MoAg in Pmma by r2SCAN meta-GGA → volume per atom 16.3 Å³/atom
GeSnO₄ in Cmmm, #65 by GW (G0W0 from PBEsol) → calculated minimum direct band gap 2.126 eV
PtSi in F-43m by DFT (PBE) (remark: doubtful: it includes the strain energy of another functional's geometry) → E_form -0.36 eV per atom [expt.: PtSi (Pnma): formation enthalpy -120 kJ/mol (298.15 K)]
Sc₇InN₈ in P2/m, #10, uniaxial strain ε = -3.6% along [001] by DFT (PBE) → unit cell dimension a 5.606 Å, lattice constant b 3.236 Å, c 10.26 Å, theoretical density 4.899 g/cm^3, nearest-neighbor distance averaged over all atoms 2.232 Å, shortest N–X distance (X in the first shell) 2.209 Å
NbTiN₂ in P-6m2, #187, lattice fixed to that of HfTiN₂ by DFT (PBEsol) → (ρλ)_ab 14.70 10⁻¹⁶ Ω m², c-axis resistivity scaling figure of merit (ρ0λ) 5.239 10⁻¹⁶ Ω m²
NaFeH4 in Cmmm by rev-vdW-DF2 → theoretical density 2.457 g/cm^3, nearest-neighbor distance averaged over all atoms 1.701 Å, unit cell dimension a 6.448 Å, lattice constant b 6.612 Å, c 2.627 Å, average Na-site bond length (4 nearest neighbors) 2.106 Å
TaNbO₅ in Pmc2₁, #26, (010) plane strained biaxially by -1.2% by HSE06@PBE → calculated minimum direct band gap 4.642 eV
GdPd₂P₂ in I4/mmm, #139 by DFT (PBE) → lowest Γ-point phonon frequency excluding acoustic modes (imaginary reported as negative) 61.64 cm-1
TaZrC₂ in R-3m, #166, lattice fixed to that of TaNbC₂ by PET-OMat-S (machine-learned potential) → bulk modulus K 335 GPa
Sn₃S₂Se in P-3m1, #164 by MACE-MPA-0 (machine-learned potential) → E_form -0.41 eV per atom
MnP-type palladium monosilicide, (001) plane strained biaxially by +1.5% by DFT (PBE) → largest Pd–ligand distance in the first coordination shell 2.938 Å, strain along the (001) plane normal -1.460 %
Al₄P₃As in Amm2, #38 by PBE+D3(BJ) → lowest Γ-point phonon frequency excluding acoustic modes (imaginary reported as negative) 84.39 cm-1
Pb₃Si in R3m, #160 by DFT (PBE) → elastic tensor component C33 52.98 GPa, elastic tensor component C44 11.24 GPa, Hill-averaged Poisson ratio 0.336, longitudinal wave speed cL in a polycrystal 2.563 km/s, transverse sound velocity vt of the polycrystalline aggregate 1.273 km/s, θD from the mean sound velocity 127.0 K
ZnScAlO₄ in R3m, #160, external pressure of 4 GPa by rigid-ion Morse (force field) → volume per atom 10.5 Å³/atom
spinel magnesium gallate in Fd-3m, #227 by SevenNet-l3i5 (machine-learned potential) → energy difference ΔE with respect to the R3m phase -16.06 meV per atom
Ag₅CuSn₂ in P2₁/m, #11, uniaxial strain ε = +1.2% along [001] by DFT (PBEsol) → unit cell dimension a 7.716 Å, lattice constant b 4.663 Å, c 7.887 Å, theoretical density 9.944 g/cm^3, nearest-neighbor distance averaged over all atoms 2.847 Å, shortest Ag–X distance (X in the first shell) 2.816 Å
spinel cadmium chromium selenide by r2SCAN meta-GGA → volume per atom 22.6 Å³/atom [expt.: volume 22.12 Å³/atom (diffraction)]
α-LiAlO2 in R-3m, -0.75% biaxial strain in the (0001) plane by PBE+D4 → calculated band gap 6.62 eV
Ni₃In₂Sb₂ in C2/m, #12, (001) plane strained biaxially by -1.5% by r2SCAN meta-GGA → largest Ni–ligand distance in the first coordination shell 2.899 Å, strain along the (001) plane normal 1.433 %
ScAlN₂ in P3m1, #156 by DFT (PBE) (remark: without LO-TO splitting) → highest optical phonon frequency at Γ 656 cm-1
ferroelectric lithium niobate in R3c, #161 by HSE06@PBE → calculated band gap 5.46 eV [expt.: band gap 4.0 eV (approximate value)]
Hg2ZnTe3 in C2, +2% biaxial strain in the (001) plane by Stillinger-Weber (force field) (remark: doubtful: it relaxed to a cell whose proportions differ from the given one's by over 8%) → mean in-plane stress (negative in compression) 0.313 GPa
SrCO3 in Pnma by DFT (PBE) → harmonic mean of the directional hole effective masses 2.578 m₀
sodium bisulfate in P2₁/c, #14 by MACE-MPA-0+D3(BJ) (machine-learned potential) → volume per atom 11.9 Å³/atom
Pb₂SiN₂Cl₂ in C2/m, #12, external pressure of 6 GPa by GLLB-SC → calculated band gap 3.81 eV
rocksalt magnesium oxide, (111) plane strained biaxially by +4.5% by DFT-LDA → calculated minimum direct band gap 3.801 eV [expt.: unstrained MgO (magnesia, Fm-3m): band gap 7.8 eV]
hafnium germanate in I-4m2, #119, lattice fixed to that of HfSiO₄ by DFT-LDA (remark: doubtful) → calculated band gap 3.95 eV
ditantalum nitride in P-31m, #162 by DFT (PBEsol) → E_form -1.07 eV per atom [expt.: formation enthalpy -270.7 kJ/mol (298.15 K, combustion bomb calorimetry)]
In₂AlSb₃ in P3m1, #156 by DFT (PBEsol) → elastic tensor component C44 20.31 GPa, Hill-averaged Poisson ratio 0.286, HV (empirical estimate) 3.473 GPa, longitudinal wave speed cL in a polycrystal 3.825 km/s, transverse sound velocity vt of the polycrystalline aggregate 2.092 km/s, θD from the mean sound velocity 217.1 K
CsNa₇Mn₂O₆ in C2/m, #12 by PBE+U → largest local magnetic moment (spin contribution) 4.440 μB
19H-silicon carbide by HSE06@PBE → calculated minimum direct band gap 4.162 eV [expt.: SiC (3C, F-43m): smallest direct gap 6.0 eV (298 K)]
Sb2Se2Te in R-3m, +3% biaxial strain in the (0001) plane by PBE+D3(BJ) → strain along the (0001) plane normal -3.342 %